At the HSE06 level, TaTiSi in I4/mmm shows a calculated bandgap of 0.00 eV.
According to HSEsol, orthorhombic GaSc$_{2}$N$_{3}$ in Immm (on the lattice of Sc2AlN3) has a calculated bandgap of 1.84 eV.
At the r²SCAN+rVV10 level, cubic Fe$_{2}$LaSrO$_{6}$ in Fm-3m shows a calculated bandgap of 0.00 eV.
At the vdW-DF-cx level, rhombohedral In$_{2}$ScYN$_{4}$ in R3m (-2% uniaxial strain along [0001]) shows a calculated bandgap of 1.18 eV.
At the HSE06 level, trigonal Be$_{2}$HgCdTe$_{4}$ in P3m1 shows a calculated bandgap of 1.32 eV.
According to HISS+SOC, tetragonal Zn$_{6}$AgBa in P4/mmm has a calculated bandgap of 0.00 eV.
At the r2SCAN level, ZrPt3B in Pm-3m shows a calculated bandgap of 0.00 eV.
According to TPSSh, alpha-GeTe in R3m (+2% uniaxial strain along [11-20]) has a calculated bandgap of 0.72 eV. When unstrained GeTe (distorted rock salt, R3m) is measured, the band gap is 0.6 eV.
At the HSE06 level, CdHgS2 in P-4m2 (at 8 GPa) shows a calculated bandgap of 1.34 eV.
At the HSE06 level, CsIBr2 in P63/mmc shows a calculated bandgap of 3.23 eV.
According to r2SCAN, trigonal Sn$_{2}$Cd$_{4}$SeTe$_{5}$ in P3m1 has a calculated bandgap of 0.00 eV.
According to TM, V5Si in R-3m has a calculated bandgap of 0.00 eV.
According to HSE06, monoclinic Sr$_{2}$GeO$_{4}$ in P2$_{1}$/c has a calculated bandgap of 5.49 eV.
At the TASK level, trigonal Al$_{2}$BAs$_{3}$ in P3m1 shows a calculated bandgap of 1.02 eV.
According to HISS, rhombohedral ordered Ge$_{0.1}$Sn$_{0.9}$ in R3m has a calculated bandgap of 0.00 eV.
At the HSE06 level, monoclinic ZnMnSr$_{2}$O$_{2}$Te$_{2}$ in Cm shows a calculated bandgap of 2.59 eV.